platinum in Fm-3m, No. 225 by PBE => elastic stiffness c44 63.70 GPa, ν<sub>VRH</sub> 0.398, speed of sound (longitudinal, polycrystalline) 3.945 km s⁻¹, S-wave velocity of the polycrystalline material 1.623 km s⁻¹, Debye temperature from elastic wave velocities 218.8 K [expt.: C44 = 77 GPa (extrapolated to 0 K), Poisson's ratio = 0.39, longitudinal speed of sound = 3.96 km/s (polycrystal, 293 K), transverse speed of sound = 1730 m/s, or 1.73 km/s (293 K), Debye temperature = 225 K (fcc, 298 K)]
ordered PbS<sub>0.5</sub>Se<sub>0.5</sub> in Pmn2<sub>1</sub>, No. 31 by PET-MAD-S 1.6 (machine-learned potential) (remark: doubtful: it includes the strain energy of another functional's geometry) => formation energy per atom -0.7 eV per atom
gallium monosulfide, ultrathin sheet, +3% biaxial strain in its plane by PBEsol => electron affinity χ 4.3 eV
Bi<sub>3</sub>Ba<sub>4</sub>NaO in I4/mcm, No. 140, +1% uniaxial strain along [001] by MACE-MPA-0 (machine-learned potential) => V/N 37 Å^3/atom
molybdenum monophosphide in P6<sub>3</sub>/mmc, No. 194, +3% uniaxial strain along [1-100] by PBEsol => energy difference ΔE with respect to the unstrained lattice 10.53 meV atom⁻¹, uniaxial tensile stress (negative in compression) 7.993 GPa
alpha-elemental tin in Fd-3m, No. 227 by LAK => electronic DOS g(E<sub>F</sub>) 0.018 states/eV per atom
strontium disilicide in P4<sub>1</sub>32, No. 213, -4.5% biaxial strain in the (111) plane, other dimensions held by PET-OMat-S (machine-learned potential) => energy difference ΔE with respect to the unstrained lattice 48.15 meV atom⁻¹, mean in-plane stress (negative in compression) -8.022 GPa
L10 VIr in P4/mmm, +0.75% biaxial strain in the (001) plane by PBE => min. optical phonon freq. at Γ (imag. as negative) 155.7 cm^-1
palladium monosulfide in P6<sub>3</sub>/mmc, No. 194 by r²SCAN => ρ 7.074 g/cm3, average distance from each atom to its closest neighbor 2.533 Å, a 3.604 Å, cell parameter along the c axis 5.778 Å, S-site bond length averaged over the 6 nearest neighbours 2.533 Å [expt.: PdS (tetragonal, P42/m): density = 6.6 g/cm³ (298.15 K)]
silicon(IV) oxide in C222<sub>1</sub>, No. 20, +2% uniaxial strain along [001] by BKS (force field) => energy difference ΔE with respect to the unstrained lattice 1.450 meV atom⁻¹, uniaxial tensile stress (negative in compression) 1.477 GPa
ordered In<sub>0.4</sub>Al<sub>0.6</sub>Sb in R3m, No. 160 by RPBE => formation energy per atom -0.2 eV per atom
anatase titanium(IV) oxide in I4<sub>1</sub>/amd, No. 141, +0.8% biaxial strain in the (100) plane by GFN1-xTB (tight binding) (remark: doubtful) => m<sub>h</sub>* (harmonic average over directions) 1.165 m_e [expt.: unstrained TiO2 (anatase, I41/amd): hole mass = 0.8 m_e (298 K)]